DFT results

[revPBE+D3] vacancy-ordered double perovskite Cs2TeBr6 (space group Fm-3m): cell length a = 11.066 Å [observed: a = 10.916 Å (single crystal, 293 K, single-crystal X-ray diffraction)]
[hybrid DFT (HSE06)] PrAlO3 (space group R-3c): cell length a = 5.346 Å, unit-cell edge length c = 12.962 Å [observed: a = 5.334, c = 12.984 Å (neutron powder diffraction)]
[PBE0] vacancy-ordered double perovskite Cs2SnBr6 (space group Fm-3m): cell length a = 11.141 Å [observed: a = 10.77 Å (K2PtCl6 type)]
[vdW-DF2] TiMgLa2O6 (space group P2_1/c, no. 14): cell length a = 5.672 Å, unit cell dimension b = 5.736 Å, unit-cell edge length c = 9.834 Å, crystallographic angle β = 125.15 deg [observed: a = 5.564 Å (powder XRD, on the paper's own axes)]
[revPBE] In3Pd2 (space group P-3m1, no. 164): cell length a = 4.659 Å, unit-cell edge length c = 5.629 Å [observed: a = 4.535, c = 5.512 Å (D5_13)]
[PBE0] Ga2SrS4 (space group Fddd, no. 70): cell length a = 12.252 Å, unit cell dimension b = 20.603 Å, unit-cell edge length c = 21.109 Å [observed: a = 12.222, b = 20.501, c = 20.843 Å (orthorhombic layered, single crystal, 293 K, Fddd setting, single-crystal XRD, on the paper's own axes)]
[revPBE] Ba3MgTa2O9 (space group P-3m1): cell length a = 5.866 Å, unit-cell edge length c = 7.205 Å [observed: a = 5.782, c = 7.067 Å (trigonal)]
[DFT-PBE] paramelaconite (Cu4O3): cell length a = 5.926 Å, unit-cell edge length c = 9.870 Å [observed: a = 5.84, c = 9.93 Å (paramelaconite, tetragonal)]
[MS2] D022 TaAl3 (space group I4/mmm): cell length a = 3.828 Å, unit-cell edge length c = 8.501 Å [observed: a = 3.842, c = 8.553 Å (diffraction)]
[DFT (r2SCAN)] WNa3O4Cl (space group P4/nmm, no. 129): cell length a = 7.466 Å, unit-cell edge length c = 5.310 Å [observed: a = 7.518, c = 5.36 Å (293 K, diffraction)]
[rev-vdW-DF2] delafossite CrPdO2: cell length a = 2.894 Å, unit-cell edge length c = 18.328 Å [observed: a = 2.923, c = 18.093 Å (delafossite, 300 K, hexagonal setting, synchrotron X-ray powder diffraction)]
[rev-vdW-DF2] RhGe (space group Pnma, no. 62): cell length a = 5.677 Å, unit cell dimension b = 3.349 Å, unit-cell edge length c = 6.422 Å [observed: a = 5.704, b = 3.215, c = 6.504 Å (orthorhombic MnP-type, Pnma setting, single crystal X-ray diffraction, on the paper's own axes)]
[hybrid DFT (HSE06)] Sr(OH)2 (space group Pnma): cell length a = 9.974 Å, unit cell dimension b = 3.931 Å, unit-cell edge length c = 6.051 Å
[optB86b-vdW] hexagonal Pd2Si: cell length a = 6.488 Å, unit-cell edge length c = 3.505 Å [observed: a = 6.49, c = 3.45 Å (C22 type)]
[HSE06+D3] Pt2B (space group P6_3/mmc, no. 194): cell length a = 2.869 Å, unit-cell edge length c = 10.245 Å
[DFT-PBEsol] ZrSiS (space group P4/nmm, no. 129): cell length a = 3.517 Å, unit-cell edge length c = 8.037 Å [observed: a = 3.55, c = 8.07 Å (PbFCl type, X-ray diffraction)]
[revPBE] CuSe3Br (space group Pmna, no. 53) (remark: it relaxed far from the starting structure): cell length a = 14.613 Å, unit cell dimension b = 5.551 Å, unit-cell edge length c = 7.563 Å [observed: a = 14.363, b = 4.488, c = 7.696 Å (diffraction, on the paper's own axes)]
[revPBE] LiFePO4 (space group Pnma): cell length a = 10.558 Å, unit cell dimension b = 6.098 Å, unit-cell edge length c = 4.790 Å [observed: a = 10.324, b = 6.004, c = 4.694 Å (olivine, powder, Pnma setting, X-ray diffraction, on the paper's own axes)]
[BLYP] SnMgSrSe4 (space group Fdd2, no. 43): cell length a = 22.709 Å, unit cell dimension b = 22.848 Å, unit-cell edge length c = 13.798 Å [observed: a = 21.76, b = 21.858, c = 13.406 Å (293 K, diffraction, on the paper's own axes)]
[vdW-DF-cx] In2La2BaSe7 (space group Pbam, no. 55): cell length a = 12.036 Å, unit cell dimension b = 12.822 Å, unit-cell edge length c = 4.190 Å
[vdW-DF2] YbCl2 (space group Pbca): cell length a = 6.847 Å, unit cell dimension b = 13.407 Å, unit-cell edge length c = 7.064 Å [observed: a = 6.7, b = 13.18, c = 6.96 Å (diffraction, on the paper's own axes)]
[revPBE] C14 TiCr2 (space group P63/mmc): cell length a = 4.906 Å, unit-cell edge length c = 7.873 Å [observed: a = 4.921, c = 7.984 Å (MgZn2 type, high-temperature modification)]
[r²SCAN0] CoSb3 skutterudite: cell length a = 8.990 Å [observed: a = 9.034 Å (skutterudite, 298 K)]
[rVV10] chalcopyrite ZnGeAs2 (space group I-42d): cell length a = 5.787 Å, unit-cell edge length c = 11.447 Å [observed: a = 5.672, c = 11.153 Å (chalcopyrite, 298 K)]
[vdW-DF3-opt2] OsGe2 (space group C2/m, no. 12): cell length a = 9.052 Å, unit cell dimension b = 3.118 Å, unit-cell edge length c = 7.717 Å, crystallographic angle β = 119.20 deg
[optB86b-vdW] BiTeI (space group P3m1): cell length a = 4.367 Å, unit-cell edge length c = 6.923 Å [observed: a = 4.336, c = 6.84 Å]
[BLYP] pyrochlore Zr2Nd2O7: cell length a = 10.873 Å [observed: a = 10.651 Å (cubic pyrochlore, 300 K, powder XRD)]
[HSEsol] Lu5Ge3 (space group P6_3/mcm, no. 193): cell length a = 8.220 Å, unit-cell edge length c = 6.159 Å [observed: a = 8.24, c = 6.17 Å (hexagonal)]
[optB86b-vdW] cubic Laves phase Ir2Ho: cell length a = 7.511 Å [observed: a = 7.503 Å (diffraction)]
[LAK] ferruccite (NaBF4): cell length a = 6.663 Å, unit cell dimension b = 5.972 Å, unit-cell edge length c = 6.677 Å [observed: a = 6.842, b = 6.272, c = 6.795 Å (293 K, synchrotron powder XRD, on the paper's own axes)]
[DFT (LDA)] chalcopyrite AlCuS2 (space group I-42d, no. 122): cell length a = 5.202 Å, unit-cell edge length c = 10.381 Å [observed: a = 5.323, c = 10.44 Å (chalcopyrite, 298 K)]
[vdW-DF3-opt2] spinel CdTm2S4: cell length a = 11.079 Å [observed: a = 11.1 Å (spinel)]